crystal, symmetry, system, functional, result, measured
Pb1 S1 Sn1 Te1(11-20) surface, "R3m, #160", 8.8 Å thick layer, PBE, electron affinity 3.6 eV, -
rutile tin dioxide(100) surface, -, 4.8 Å thick layer, RPBE+D3, ionization energy 7.9 eV, "SnO2 (rutile, P42/mnm): ionisation energy 8.5 eV"
Hf2WTiC4, C2/m, "neutral W vacancy, 32-atom cell", r²SCAN, density of states within about 0.4 eV of the Fermi level 0.228 states/eV per atom, -
MnP-type nickel monosilicide(100) surface, "Pnma, #62", 13.0 Å thick layer, PET-OMat-S (machine-learned potential), surface energy 2.0 J/m2, -